CeCoSiH (P4/nmm): calculated and measured properties

Lattice constant c
- calculated, r2SCAN: 7.551 Å
- measured: 7.861 Å

Lattice constant a
- calculated, r2SCAN: 3.88 Å
- measured: 3.955 Å